DFT results

Calculations on a (010)-oriented monoclinic Cs2KRbS6 surface (Cm, #8) (t_film = 15.3 Å) with DFT (r2SCAN) yield a conduction band minimum below the vacuum level of 2.9 eV.
With DFT (PBE), we obtain for a (10-10)-oriented rhombohedral ordered PbS0.75Se0.25 surface (R-3m, #166) (t_film = 4.9 Å) an average distance from each atom to its closest neighbor of 2.777 angstrom, a z_max − z_min of the slab's atomic positions of 3.228 angstrom and a shortest interatomic distance of 2.714 angstrom.
Calculations on a (110)-oriented cubic MoCoSi surface (F-43m, #216) (t_film = 5.9 Å) with DFT (PBEsol) yield an E_vac − E_F of 4.8 eV.
With SCAN, we obtain for orthorhombic barium titanate a calculated largest energy gap near the Fermi level of 2.503 eV and a calculated energy of the lowest unoccupied state relative to the highest occupied state of 2.503 eV. Measurements on BaTiO3 (tetragonal, P4mm) find a band gap of 3.3 eV.
Calculations on a manganese atom occupying a scandium lattice site (MnSc) (site 3 of 3) in orthorhombic ordered Sc0.875Al0.125N (Cmmm, #65) (1 out of 14) with DFT (PBE) (remark: doubtful: it includes the strain energy of another functional's geometry) yield a substitutional energy of 3.6 eV.
With PBE0@PBE, we obtain for a (0001)-oriented α-rhodium(III) oxide surface (t_film = 9.2 Å) a conduction band minimum below the vacuum level of 4.0 eV.
With DFT (PBEsol), we obtain for the (010) surface of Ge2Sb2Te5 (Cm) (12.0 Å film) an average distance from each atom to its closest neighbor of 2.789 angstrom, a z_max − z_min of the slab's atomic positions of 9.758 angstrom and a shortest interatomic distance of 2.726 angstrom.
With DFT (PBE), we obtain for monoclinic ordered Ge0.25Si0.75 (C2, #5) a length of lattice vector a of 9.535 angstrom, a length of lattice vector b of 6.756 angstrom, a c lattice constant of 6.751 angstrom, a calculated density of 3.381 g/cm^3, an average distance from each atom to its closest neighbor of 2.374 angstrom and a conventional unit-cell parameter β of 134.9 °.
Calculations on a neutral phosphorus vacancy (VP) in chalcopyrite zinc germanium phosphide (supercell size: 32 atoms) with DFT (PBEsol) (remark: doubtful: the moment doesn't fit the electron count, so bands are partly filled on this k-mesh) yield a total spin moment per cell of 0.560 μ_B and a largest local spin magnetic moment μ_spin of 0.039 μ_B.
With DFT (PBEsol), we obtain for a (010)-oriented monoclinic Be3ZnSTeSe2 surface (Cm, #8) (t_film = 3.8 Å) an ionisation energy of 5.6 eV.
Calculations on tetragonal KNa5Au2O2 (I4/mmm, #139) with DFT (PBEsol) yield a mean atomic volume of 20 Å^3/atom.
With DFT (PBEsol), we obtain for a neutral Ba vacancy (site 1 of 2) in Ba2BiSbO4Cl2 (Amm2) (30-atom cell, from the pure elements) a defect formation enthalpy ΔH_f of 8.1 eV.
With DFT (PBE), we obtain for a (10-10)-oriented rhombohedral InGaS3 surface (R32, #155) (t_film = 7.4 Å) a conduction band minimum below the vacuum level of 4.8 eV.
Calculations on a cobalt atom occupying a ruthenium lattice site (CoRu) in tetragonal RuNiAl2 (P4/mmm, #123) (1 out of 8) with DFT (PBE) yield a length of lattice vector a of 2.990 angstrom, a c lattice constant of 5.715 angstrom, a mean distance between the dopant and its 14 nearest neighbours of 2.700 angstrom and a change in average atomic volume of -0.985 %.
Calculations on a (11-20)-oriented rhombohedral Sn2CGe surface (R3m, #160) (t_film = 7.7 Å) with DFT (LDA) yield an ionisation energy of 4.4 eV.
With HSE06@PBE, we obtain for corundum-type indium oxide (R-3c, #167) a calculated largest energy gap near the Fermi level of 2.653 eV and a calculated energy of the lowest unoccupied state relative to the highest occupied state of 2.653 eV. Measurements on it find an optical gap of 3.7 eV (corundum (α)).
With DFT (LDA), we obtain for a (110)-oriented tetragonal tungsten disilicide surface (t_film = 9.0 Å) a density of states within about 0.2 eV of the Fermi energy of 0.478 states/eV per atom.
With PET-OMat-S (machine-learned potential), we obtain for neutral interstitial boron (B_{i}) in B2 CoFe (Pm-3m, #221) (in the cobalt-rich limit, using a cell of 32 atoms) a defect formation enthalpy ΔH_f of 1.1 eV.
With HSE06@PBE, we obtain for a freestanding sheet of orthorhombic ordered MoS0.5Se1.5 (Pmn2_1, #31) (1L) a calculated lowest direct band-gap energy E_dir of 2.125 eV.
With DFT (PBEsol), we obtain for In5Ga2AlP8 (Pm) a length of lattice vector a of 8.090 angstrom, a length of lattice vector b of 4.040 angstrom, a c lattice constant of 11.44 angstrom, a calculated density of 4.390 g/cm^3, an average distance from each atom to its closest neighbor of 2.426 angstrom and a conventional unit-cell parameter β of 90.11 °.
Calculations on a phosphorus atom occupying a sulfur lattice site (PS) (next to 1 Mo and 2 W) in orthorhombic WMo2ReS8 (Pmm2, #25) (x_P = 12.5%) with r²SCAN+D3(BJ) yield a density of states within about 0.4 eV of the Fermi energy of 0.367 states/eV per atom.
Calculations on monoclinic AlInPAs (Cm, #8) with DFT (PBEsol) (remark: doubtful: it includes the strain energy of another functional's geometry) yield an alloy formation enthalpy from the Cm parent compounds Al2PAs and In2PAs of 0.633 meV/atom.
With DFT (LDA), we obtain for a (101)-oriented L10 PdZn surface (t_film = 4.4 Å) an E_vac − E_F of 4.9 eV.
Calculations on monoclinic ordered Sn0.5Si0.5C (Cm, #8) with PBE+D3 (remark: doubtful: it includes the strain energy of another functional's geometry) yield an E_f of 0.3 eV/atom.
With r²SCAN+D4, we obtain for a (11-20)-oriented anti-CdCl2-type cesium oxide surface (t_film = 6.2 Å) a calculated lowest direct band-gap energy E_dir of 1.106 eV. As measured, bulk Cs2O (R-3m) has a smallest direct gap of 2.2 eV (powder, 4.2 K, optical absorption).
With DFT (LDA), we obtain for tetragonal In2GaAs3 (I-4m2, #119) an E_f of -0.2 eV/atom.
Calculations on a film with its surfaces parallel to the (001) planes of FeCo2 (thickness ≈ 8 Å, indexed as {0001} in the underlying hexagonal cell) with DFT (r2SCAN) yield a calculated electronic band gap of 0.0 eV.
With DFT (PBEsol), we obtain for monoclinic HfGeO4 (hafnium germanate) (P2_1/c, #14) a calculated density of 8.047 g/cm^3, an average distance from each atom to its closest neighbor of 1.921 angstrom, a length of lattice vector a of 5.504 angstrom, a length of lattice vector b of 4.633 angstrom, a c lattice constant of 5.487 angstrom and a conventional unit-cell parameter β of 111.6 °.
With DFT (PBE), we obtain for the (0001) surface of rhombohedral B6As (boron subarsenide) (R-3m, #166) (t_film = 7.9 Å) (remark: doubtful: it includes the strain energy of another functional's geometry) a γ_surf of 2.5 J/m².
With DFT (LDA), we obtain for hexagonal Y3Ni2PdAl3 (P-6, #174) a mean atomic volume of 18 Å^3/atom.
With DFT (PBE), we obtain for the (110) surface of MgLuYAl (F-43m) (7.6 Å film) (remark: doubtful: it includes the strain energy of another functional's geometry) a γ_surf of 1.1 J/m².
Calculations on the (010) surface of orthorhombic Pb2ZrTiO6 (PZT 50/50) (Amm2, #38) (t_film = 16.0 Å) with BLYP (remark: doubtful: it includes the strain energy of another functional's geometry) yield a γ_surf of 0.5 J/m².